Calculated properties

Crystal & Symmetry & Case & Theory & Remark & Result & experiment \\
\hline
HgSe (mercury selenide) & - & 2D slab & hybrid DFT (HSE06) & - & computed widest gap near the Fermi level 1.727 eV; computed gap between filled and empty levels 1.727 eV & - \\
SnAl4O7 & Pmn21 & sulfur-on-oxygen substitution (S_O) (site 4 of 4), on 1 of 28 sublattice sites & DFT-PBEsol & - & computed widest gap near the Fermi level 3.428 eV; computed gap between filled and empty levels 3.428 eV & - \\
thortveitite-type yttrium pyrosilicate & - & scandium-on-yttrium substitution (Sc_Y), 16.7% Sc-doped & HSEsol & - & computed widest gap near the Fermi level 6.617 eV; computed gap between filled and empty levels 6.617 eV & - \\
CdCrF6 & R-3 & bismuth-on-cadmium substitution (Bi_Cd), on 1 of 4 sublattice sites & DFT-PBEsol & doubtful & computed widest gap near the Fermi level 1.574 eV & - \\
In2ZrSe3 & P21/m & S substituting for Se (3-fold site), 1 in 12 & hybrid DFT (HSE06) & - & computed widest gap near the Fermi level 0.288 eV; computed gap between filled and empty levels 0.288 eV & - \\
Ga4TeSe3 & Pmn21 & - & HSE06+D3(BJ) & - & computed widest gap near the Fermi level 1.450 eV; computed gap between filled and empty levels 1.450 eV & - \\
Sb2AsS2 & C2/m & - & r²SCANh & - & computed widest gap near the Fermi level 0.717 eV; computed gap between filled and empty levels 0.717 eV & - \\
In2Al5P2As5 & R3m & - & hybrid DFT (HSE06) & - & computed widest gap near the Fermi level 1.505 eV; computed gap between filled and empty levels 1.505 eV & - \\
Mg2NiO4 & Imma & palladium-on-nickel substitution (Pd_Ni), on 1 of 8 sublattice sites & RS-DDH & - & computed widest gap near the Fermi level 2.171 eV; computed gap between filled and empty levels 2.171 eV & - \\
chalcopyrite ZnSiAs2 & I-42d & - & DFT (LDA) & - & computed widest gap near the Fermi level 1.096 eV; computed gap between filled and empty levels 1.096 eV & band gap = 1.7 eV (chalcopyrite, 300 K, direct) \\
Cu2CdSiS4 & Pmn21 & Rh substituting for Cd, 1 in 4 & DFT-PBEsol & - & computed widest gap near the Fermi level 0.420 eV; computed gap between filled and empty levels 0.037 eV & undoped Cu2CdSiS4 (Pmn21): optical gap = 2.52 eV (at an unstated temperature, by diffuse reflectance spectroscopy) \\
Ba2IrO4 & P4/mmm & neutral oxygen vacancy (V_O), supercell size: 28 atoms & hybrid DFT (HSE06) & not the ground state & computed widest gap near the Fermi level 1.222 eV; computed gap between filled and empty levels 1.222 eV; net spin moment of the cell 8 μB; largest spin moment on one atom 1.446 μB & Ba2IrO4 (I4/mmm): band gap = 0.11 eV (film, 295 K, optical absorption edge) \\